Simulation summary

Crystal  System  measured  Method  min. optical phonon freq. at Γ (imag. as negative) [cm-1]  Average κL at 300 K [W/(m K)]  Mean phonon thermal conductivity κph at 300 K, excluding phonon-isotope scattering [W/(m K)]
zinc-blende ZnS  +1.6% isotropic strain within the (110) plane  unstrained ZnS (F-43m): thermal conductivity = 27 W/(m K) (300 K)  PBEsol  264.8  35.64  39.75